{"compound": "SnFe2I6", "space_group": "C2/m", "method": "B3LYP", "highest spin magnetic moment among all atomic sites [Bohr magnetons]": 3.539}
{"compound": "orthorhombic SrCaRh2Zn", "space_group": "Imm2", "method": "PBEsol", "average volume per atom [Å³/atom]": 20.7}
{"compound": "SrAu2Si2", "space_group": "I4/mmm", "method": "PBEsol", "enthalpy of formation [eV atom⁻¹]": -0.56}
{"compound": "monoclinic In3BAs3Sb", "space_group": "Pm", "method": "SOGGA", "shear modulus (VRH average) [GPa]": 22.02, "Hill Young's modulus E_H [GPa]": 58.76, "Poisson's ratio (Hill)": 0.334, "theoretical Vickers hardness (H_v, empirical model) [GPa]": 3.325, "speed of sound (longitudinal, polycrystalline) [km/s]": 3.917, "S-wave velocity of the polycrystalline material [km/s]": 1.954}
{"compound": "CdCN2", "space_group": "I-42d", "system": "+1.5% biaxial strain in the (100) plane", "experimental value": "unstrained CdCN2 (R-3m): volume 13.10 Å³/atom (diffraction)", "method": "HISS", "average volume per atom [Å³/atom]": 16.7}
{"compound": "trigonal InAlN2", "space_group": "P3m1", "system": "ε_[0001] = +1.5%, uniaxial", "method": "PBEsol", "average volume per atom [Å³/atom]": 13.0}
{"compound": "Cr3Si-type Nb3Si", "experimental value": "Nb3Si (Pm-3m): volume 18.79 Å³/atom (diffraction)", "method": "HSE06", "average volume per atom [Å³/atom]": 16.4}
{"compound": "hexagonal BaRh2Cu3", "space_group": "P6/mmm", "method": "PBEsol", "average volume per atom [Å³/atom]": 16.1}
{"compound": "tetragonal LiBaAlSb2", "space_group": "I-4m2", "method": "r2SCAN", "hole conductivity effective mass (directional harmonic mean) [m0]": 0.369}
{"compound": "rhombohedral Mg4SeTe3", "space_group": "R3m", "method": "M06-2X", "calculated direct gap E_g,dir [eV]": 4.796}
{"compound": "orthorhombic SrSnSeTe", "space_group": "Pmm2", "method": "PBEsol", "average volume per atom [Å³/atom]": 32.0}
{"compound": "hexagonal SrZnSi", "space_group": "P63/mmc", "method": "r2SCAN", "enthalpy of formation [eV atom⁻¹]": -0.52}